HSE06 gives lacunar spinel Nb₄GaS₈ (at 4 GPa) a D(E) averaged from about 0.4 eV below to about 0.4 eV above EF of 0.404 states/eV per atom.
PBEsol predicts that NaScS₂ (space group R3̄m, #166) (+3% uniaxial strain along [11-20]) has a cell length c of 19.50 angstrom, a density of 2.748 g/cm^3, an average nearest-neighbor distance of 2.633 angstrom, a minimum distance from Na to its nearest neighbors of 2.835 angstrom, a first-shell Na bond distance (max.) of 2.861 angstrom and an average Poisson strain of -0.716 %. Experiment gives unstrained NaScS2 (R-3m) c = 19.744 Å (powder diffraction).
r2SCAN-L gives CrB-type zirconium monosilicide (+0.75% uniaxial strain along [100]) a mean atomic volume of 18 Å³ per atom. As measured, unstrained ZrSi (Cmcm) has a volume of 17.49 Å³/atom (diffraction).
r2SCAN gives VCu₂ (space group Immm, #71) a bulk modulus K of 184 GPa.
HLE17 predicts that MnAl2TiO6 (space group R3) (remark: not the ground state) has a total magnetic moment per atom of 0.5 μB per atom.
r2SCAN-L gives Rb₂InGaAs₂O (space group Cm, #8) an electron effective mass of 0.17 m₀.
r2SCAN gives Fe₅Si (space group P4/mmm, #123) a bulk modulus K of 174 GPa.
AK13 gives Ag₂CoSnS₄ (space group I4̄, #82) (-0.5% biaxial strain in the (001) plane) a largest atomic spin magnetic moment of 2.415 Bohr magnetons.
PET-OMat-S (machine-learned potential) predicts that CrFeNi₆ (space group P4/mmm, #123) has an E_form of 0.0 eV atom⁻¹.
SCAN0 gives ordered CsBa₀.₅Sr₀.₅TeF (space group P4mm, #99) (at 1.5 GPa) a calculated E_gap of 2.6 eV.
CHGNet 0.3.0+D3(BJ) (machine-learned potential) gives monoclinic indium orthotantalate (+2% biaxial strain in the (010) plane) a strain-induced change in total energy of 6.143 meV atom⁻¹ and a mean in-plane stress σ∥ (positive = tensile) of 4.167 GPa.
r2SCAN predicts that C₁₂H₃₆Cl₁₂O₆S₆Tc₃ (space group P1̄, #2) (at 3 GPa) has a total magnetic moment per atom of 0.1 μB per atom.
r2SCAN gives NiAgGa₄ (space group P4/mmm, #123) (-3% uniaxial strain along [001]) an average Poisson strain of 1.250 %.
HSE12s gives AlB2-type TaB2 (space group P6/mmm) a D(E) averaged from about 0.2 eV below to about 0.2 eV above EF of 0.286 states/eV per atom and a mean carrier speed at the Fermi energy of 10.13 10⁵ m/s.
PBEsol+D3(BJ) gives SbSe2 (space group C2/m) (remark: doubtful) an electron effective mass of 0.21 m₀.
MVS predicts that BaCaRuInO6 (space group F-43m) (on the lattice of BaCaRuAlO6) has a total magnetic moment per atom of 0.3 μB per atom.
PBEsol gives Co₃Zn₂Al (space group I4/mmm, #139) an E_form of -0.2 eV atom⁻¹.
r2SCAN gives Sr₂SH₂ (space group I4/mmm, #139) a 50th-percentile optical transition energy of 6.688 eV.
HSE06 predicts that Na4Y2ScInTe8 (space group C2/m) (remark: doubtful: it includes the strain energy of another functional's geometry) has an E_form of -1.3 eV atom⁻¹.
r2SCAN predicts that ordered In₀.₅Ga₀.₃₇₅Al₀.₁₂₅Sb (space group P4̄m2, #115) has a 50th-percentile optical transition energy of 3.296 eV.
HSE06 gives K₃AlP₂ (space group C2/c, #15) a calculated smallest direct gap of 1.942 eV.
PET-MAD-S 1.6 (machine-learned potential) predicts that Ca₂Ir₂Al₇Cd (space group P2/m, #10) has a bulk modulus K of 78 GPa.
r2SCAN predicts that BaSrHfS₄ (space group Cmmm, #65) (remark: doubtful) has an electron effective mass of 0.27 m₀.
PBEsol predicts that Sc₂CrIr₉ (space group P4/mmm, #123) has a mean atomic volume of 14 Å³ per atom.